PET-OMat-S (machine-learned potential) gives Bi2SnPb (space group R3m, No. 160) a volume of 34 Å³/atom. DFT (PBEsol) gives CuVI2F (space group P2/m, No. 10) a density of 5.736 g/cm³, a mean distance to the nearest neighbour of 2.403 Å, a lattice constant a of 3.963 Å, a lattice constant b of 3.763 Å, a lattice constant c of 7.690 Å and a β of the conventional cell of 102.2 °. r2SCAN meta-GGA gives tetragonal rutile vanadium dioxide a volume of 10 Å³/atom. In the lab, it shows a volume of 9.77 Å³/atom (diffraction). DFT (PBE) predicts that SnGe3Te4 (space group C2/m, No. 12) (under uniaxial strain of -1.2% in the [100] direction) has a calculated smallest direct gap of 0.280 eV. PBE0@PBE gives yttrium orthoaluminate (YAlO3) (space group R-3c, No. 167) (ε_biax = +1.5% in the (0001) plane) a calculated smallest direct gap of 7.590 eV. DFT (PBEsol) gives Sn2WHfO8 (space group Pmmm, No. 47) a volume of 12 Å³/atom. LAK gives IrCoGeSi (space group P21) (-1.5% uniaxial strain along [100]) (remark: doubtful) a density of states within about 0.2 eV of the Fermi level of 0.206 states/eV per atom. PET-MAD-S 1.6 (machine-learned potential) predicts that Bi2NbTa (space group Imm2, No. 44) has a lowest optical phonon at the zone centre (negative if imaginary) of 89.97 cm⁻¹. PET-OMat-S (machine-learned potential) gives NiAgCu4Al2 (space group R3m) a shear modulus (Hill average) of 31.82 GPa, a Young's modulus (Hill average) of 88.40 GPa, an elastic constant C11 of 223.0 GPa, an elastic constant C12 of 100.1 GPa, an elastic constant C13 of 78.32 GPa and an elastic constant C33 of 236.5 GPa. PET-OMat-S+D3(BJ) (machine-learned potential) predicts that Hf3ZrO8 (space group Amm2) (+1.5% biaxial strain in the (001) plane) has a volume of 11 Å³/atom. DFT (PBEsol) predicts that AlIn6P3Sb4 (space group R3m, No. 160) (at 0.5 GPa) has a change in volume of -0.927 %. GFN1-xTB (tight binding) gives Ti5TlSe8 (space group C2/m, No. 12) (remark: doubtful: it relaxed to a cell whose proportions differ from the given one's by over 8%) a volume of 20 Å³/atom. Measurements on it find a volume of 21.22 Å³/atom (diffraction).